BeMg₃Te₄ (P4̄3m, no. 215) was studied in PET-OMat-S+D3(BJ) (machine-learned potential) (remark: without LO-TO splitting), where its highest zone-center phonon equals 421 cm⁻¹.
Within AM05, Ru₂BaC₂ (I4/mmm, no. 139) (constrained to the BaFe₂C₂ lattice) (remark: without LO-TO splitting) is found to have a highest zone-center phonon of 583 cm⁻¹.
TiS2 (Pca21) was studied in r2SCAN (remark: without LO-TO splitting), where its highest zone-center phonon equals 402 cm⁻¹.
NiLa₂P₂ (I4/mmm, no. 139) (+1.5% (100) biaxial strain) was studied in PBEsol (remark: without LO-TO splitting), where its highest zone-center phonon equals 409 cm⁻¹.
Within SevenNet-0 (machine-learned potential), SnMn₃ (Pm3̄m, no. 221) (remark: not the ground state; without LO-TO splitting) is found to have a highest zone-center phonon of 236 cm⁻¹.
Ga₂AlMo₃Sb₃ (Fmm2, no. 42) ((100) biaxial strain, ε_∥ = -2.4%, ε_⊥ = 0) was studied in PBEsol (remark: without LO-TO splitting), where its highest zone-center phonon equals 356 cm⁻¹.
Within PBEsol, Li3SbTe4 (I-42m) (remark: without LO-TO splitting) is found to have a highest zone-center phonon of 365 cm⁻¹.
La2SbSe (P4/mmm) was studied in PET-OMat-S (machine-learned potential) (remark: without LO-TO splitting), where its highest zone-center phonon equals 162 cm⁻¹.
Within r2SCAN, Ir₆TiHfSc₄ (C2/m, no. 12) ((100) biaxial strain, ε_∥ = +1%, ε_⊥ = 0) (remark: without LO-TO splitting) is found to have a highest zone-center phonon of 286 cm⁻¹.
Within rVV10, CuC4N2H4Cl2 (C2/m) (remark: without LO-TO splitting) is found to have a highest zone-center phonon of 3142 cm⁻¹.
PbZnSSe (P3m1) was studied in PET-OMat-S (machine-learned potential) (remark: without LO-TO splitting), where its highest zone-center phonon equals 296 cm⁻¹.
Measurements on AlSb (F-43m) find a highest zone-centre phonon of 319 cm⁻¹ (infrared reststrahlen reflectivity). AlSb (P42/mnm) was studied in PET-OMat-S (machine-learned potential) (remark: without LO-TO splitting), where its highest zone-center phonon equals 320 cm⁻¹.